ZrNb₅ (#65), pressurized to 7.5 GPa; MACE-MPA-0 (machine-learned potential); cell volume per atom: 18 Å³ per atom
Li₂CdSnS₄ (#121), biaxially strained by -3% in the (001) plane; DFT-PBEsol; lowest optical-branch frequency at the BZ center (negative for an imaginary mode): 68.52 cm^-1; ⟨ε∞⟩: 5.237; mean long-wavelength refractive index: 2.288; birefringence Δn (ne − no): -0.071
LaAuAs (#194); PET-MAD-S 1.6 (machine-learned potential); elastic constant C44: 31.70 GPa; VRH Poisson's ratio: 0.338; isotropic aggregate VP: 3.312 km/s; vt (polycrystal): 1.637 km/s; elastic-constant Debye temperature TD: 190.1 K
CdI2-type HfS₂, pressurized to 2 GPa; PET-OMat-S+D3(BJ) (machine-learned potential); cell volume per atom: 21 Å³ per atom
PbSn₂ZnSe₂S₂ (#8); DFT (LDA); E_form: -0.5 eV atom⁻¹
Ba₄CoCuAg₂N₂ (#139); SevenNet-l3i5 (machine-learned potential); Hill shear modulus: 19.75 GPa; VRH-averaged elastic modulus E: 50.96 GPa; elastic constant C11: 71.42 GPa; elastic constant C12: 31.95 GPa; elastic constant C13: 19.68 GPa; elastic constant C33: 78.99 GPa
Ba3Lu4O9 (R32), +2% biaxial strain in the (0001) plane; DFT-r2SCAN; calculated energy band gap: 3.5 eV [observed: unstrained Ba3Lu4O9 (R3): band gap 5.64 eV (powder, diffuse reflectance)]
ordered Hg₀.₂₅Cd₀.₇₅Se₀.₂₅Te₀.₇₅ (#156); DFT-PBEsol (remark: without LO-TO splitting); ω_max(Γ): 180 cm^-1